We ran HSE06+D3 on rhombohedral La2CBr2 (R-3m) and found that its formation energy is -1.3 eV/atom. We ran r2SCAN+rVV10 on orthorhombic Na5SnSb4 (Cmmm) and found that its formation energy is -0.4 eV/atom. When Ta2MoH2 (Imm2) is calculated with DFT (r2SCAN), the formation energy is -0.1 eV/atom. When γ-potassium carbonate is calculated with DFT (r2SCAN), the formation energy is -1.9 eV/atom. In experiments on it, the formation enthalpy is -1150.2 kJ/mol (powder, 298.15 K, solution calorimetry). We ran r2SCAN+rVV10 on tetragonal KTl4Se2I (I4/mcm) and found that its formation energy is -0.7 eV/atom. When tetragonal Th2Sc (I4/mmm) is calculated with DFT (PBEsol), the formation energy is 0.0 eV/atom. When tetragonal RbAgCdAs4 (I-4m2) is calculated with r2SCAN+rVV10, the formation energy is -0.1 eV/atom. When AuI (P4/nmm) is calculated with HSE06+D3, the formation energy is 0.1 eV/atom. In experiments on AuI (P42/ncm), the formation enthalpy is 0 eV/atom (powder, 298.15 K, evaluated thermochemical table). We ran DFT (r2SCAN) on rhombohedral Zr4TlC3 (R-3m) and found that its formation energy is -0.9 eV/atom. When Na3AlH6 (P21/c) is calculated with r2SCAN+rVV10, the formation energy is -0.3 eV/atom. When it is measured, the formation enthalpy is -238 kJ/mol. When rhombohedral tin telluride (R-3m) is calculated with r2SCAN+rVV10, the formation energy is -0.3 eV/atom. Experimentally, SnTe (Fm-3m) has a formation enthalpy of -15.04 kcal/mol. When scheelite-type NaBiMo2O8 (I-4) is calculated with r2SCAN+rVV10, the formation energy is -2.1 eV/atom.